Computed values

At the HSE06 level, MgCN₂ (magnesium cyanamide) (I4̄2d) shows an average volume per atom of 14.0 Å³/atom.
According to SevenNet-l3i5 (machine-learned potential), ordered HfTa₀.₅Nb₀.₅O₄ (Cmm2) has an average volume per atom of 12.5 Å³/atom.
According to PBEsol, Sb2OS2 (C2/m) has an average volume per atom of 21.2 Å³/atom. Experiment gives Sb2OS2 (P-1) a volume of 22.01 Å³/atom (diffraction).
According to SevenNet-l3i5 (machine-learned potential), vanadium titanium silicide (VTiSi₄) (F222) has an average volume per atom of 13.3 Å³/atom.
According to HSE12s, BaCuO₂ (barium cuprate) (P4/mmm) has an average volume per atom of 14.9 Å³/atom.
At the r2SCAN level, Ir₃Ru₂NiBa₃Sb₅As (P1) shows an average volume per atom of 24.3 Å³/atom.
According to PBEsol, strontium silver oxide (SrAgO₂) (P4/mmm) (remark: doubtful: it relaxed to a cell whose proportions differ from the given one's by over 8%) has an average volume per atom of 14.5 Å³/atom.
According to SevenNet-l3i5+D3(BJ) (machine-learned potential), Cs2AgAuCl2F4 (Fmmm) has an average volume per atom of 23.7 Å³/atom.
At the r²SCAN+D3(BJ) level, ordered ZrTe₁.₂₅S₀.₇₅ (Cm) shows an average volume per atom of 28.5 Å³/atom.
According to PBEsol, BaZnP (C2/m) has an average volume per atom of 26.3 Å³/atom.
According to PBEsol, iridium sulfide (Ir₃S₈) (R3̄) has an average volume per atom of 16.2 Å³/atom.
According to HSE06, Pb₄Ru₄YLa₃Si₄ (Cm) has an average volume per atom of 21.8 Å³/atom.